Calculated properties

HLE16 run on In2SiGeO6 (P31m) finished: average ε_∞ = 3.297, long-wavelength refractive index n_∞ averaged over polarisation directions = 1.816, Δn (n_e − n_o) = 0.062
AM05 run on PbCdSn2Se4 (Pmmm) finished: ΔE_f = -0.45 eV/atom
TPSS run on HIrS2 (R3m) finished: m_e* = 0.55 m_0
r²SCAN+D3(BJ) run on PtTe (R-3m), -1.2% [1-100] uniaxial strain finished: atomic volume = 22.8 Å³/atom; vs measured: unstrained PtTe (R-3m): volume 22.65 Å³/atom (diffraction)
r²SCAN run on Sn3SiGe4 (Amm2), (100) plane strained biaxially by +1% (remark: without LO-TO splitting) finished: highest Γ-point phonon frequency = 337 cm⁻¹
PET-OMat-S+D3(BJ) (machine-learned potential) run on MgCd3Pb2O8 (R-3m) finished: incompressibility = 119 GPa
PBEsol run on BaCa2Br6 (P-31m), ε = +2.4% along [0001], all other strain components zero finished: lowest optical phonon frequency at Γ (imaginary shown as negative) = 25.76 cm⁻¹
PBEsol run on W2GaC (P63/mmc) finished: calculated band gap = 0.00 eV
PET-MAD-S 1.6 (machine-learned potential) run on B6P2AsSb3 (P3m1), (10-10) plane strained biaxially by -2.4% finished: elastic strain energy = 18.43 meV atom⁻¹, mean in-plane stress σ_∥ (positive = tensile) = -8.517 GPa
HISS run on Nb2O2IBr3 (P1) finished: calculated band gap = 2.14 eV
LAK run on MgTi2W (P4/mmm) finished: calculated band gap = 0.00 eV
HSE06 run on CuZn3Te4 (P-43m), (110) plane strained biaxially by +2%, remaining dimensions unchanged finished: calculated band gap = 0.00 eV
r²SCAN+SOC run on BaCaMo4O8 (Amm2), +1.2% uniaxial strain along [001] finished: calculated band gap = 0.00 eV
PBEsol run on Lu2InBiO6 (R3) finished: incompressibility = 146 GPa
WC run on Ca2Sc6O (Fm-3m) finished: calculated band gap = 0.00 eV
PET-OMAD-S (machine-learned potential) run on InAl2SbAs2 (P3m1) finished: C44 = 24.93 GPa, Poisson's ratio (Voigt–Reuss–Hill average) = 0.281, Vickers hardness (empirical model) = 4.313 GPa, longitudinal sound velocity v_l (polycrystalline) = 4.535 km/s, polycrystalline transverse sound velocity = 2.502 km/s, Debye temperature Θ_D from the average sound velocity = 277.7 K
revTPSS run on Ga2S3 (gallium(III) sulfide) (Imm2) finished: calculated minimum direct band gap = 1.845 eV; vs measured: Ga2S3 (Cc): band gap 3.2 eV
r²SCAN run on BaSrO4 (Pmmn), superlattice with a 2 + 2 repeat finished: average ε_∞ = 3.099, long-wavelength refractive index n_∞ averaged over polarisation directions = 1.760
evGW@r²SCAN run on NaAgF2 (P21/m), -1% [100] uniaxial strain finished: calculated band gap = 4.15 eV
WC run on TiMo2Zr6N3 (C2/m) finished: calculated band gap = 0.00 eV
PET-OMAD-S (machine-learned potential) run on Sc2InN3 (P-3m1) finished: C44 = 93.63 GPa, Poisson's ratio (Voigt–Reuss–Hill average) = 0.256, longitudinal sound velocity v_l (polycrystalline) = 7.710 km/s, polycrystalline transverse sound velocity = 4.416 km/s, Debye temperature Θ_D from the average sound velocity = 645.0 K
PBEsol run on MgVGe (P4/nmm) finished: C33 = 202.4 GPa, C44 = 54.74 GPa, direction-averaged Drude plasma frequency = 3.133 eV, ħω_p,ab = 3.758 eV, Drude plasma energy ħω_p along the c axis = 1.101 eV, orientation-averaged ρλ product = 19.01 10⁻¹⁶ Ω m²
PET-OMat-S (machine-learned potential) run on CoPtBr6 (R-3) (remark: without LO-TO splitting) finished: highest Γ-point phonon frequency = 207 cm⁻¹
r²SCAN run on WTlOBr4 (C2/m), -0.8% biaxial strain in the (100) plane finished: N(E) within ~0.2 eV of E_F = 0.859 states/eV per atom
vdW-DF-cx run on BN (boron nitride) (P-6m2) finished: calculated minimum direct band gap = 4.431 eV; vs measured: BN (hexagonal (layered), P63/mmc): smallest direct gap 6.42 eV (film, 300 K, photocurrent excitation spectroscopy)
SCAN run on post-perovskite magnesium metagermanate, (010) plane strained biaxially by +2%, remaining dimensions unchanged finished: elastic strain energy = 10.52 meV atom⁻¹, mean in-plane stress σ_∥ (positive = tensile) = 9.583 GPa
PBEsol run on TaVIr6Al4 (I4/mmm), +1.2% [001] uniaxial strain finished: N(E) within ~0.4 eV of E_F = 0.374 states/eV per atom, elastic strain energy = 1.540 meV atom⁻¹, stress along the uniaxial loading direction (positive for tension) = 3.068 GPa
rVV10 run on NiGa2O4 (nickel gallate) (P-3m1) (remark: doubtful) finished: largest single-site spin moment (m_max) = 1.541 μB
MACE-MPA-0 (machine-learned potential) run on ScZrIr2 (Cmmm) (remark: doubtful: it relaxed to a cell whose proportions differ from the given one's by over 8%) finished: ΔE_f = -0.91 eV/atom
PBEsol run on Mg2Sc2Cu (I4/mmm) finished: calculated band gap = 0.00 eV
PBEsol run on Li2Be2PAs (P4mm) finished: lowest optical phonon frequency at Γ (imaginary shown as negative) = 152.7 cm⁻¹, average ε_∞ = 8.836, long-wavelength refractive index n_∞ averaged over polarisation directions = 2.973
GAM run on Cu2CaGeTe4 (I-42m), (100) plane strained biaxially by -1.6% finished: elastic strain energy = 2.041 meV atom⁻¹, mean in-plane stress σ_∥ (positive = tensile) = -0.553 GPa